Computed values

Compound & Space group & System & lab value & Functional & Computed E$_{gap}$ [eV] \\
\hline
Mo3Al & Fm-3m & on the lattice of Fe3Al & unstrained Mo3Al (Pm-3n): band gap = 0 eV (a metal, no gap) & HSE06 & 0.00 \\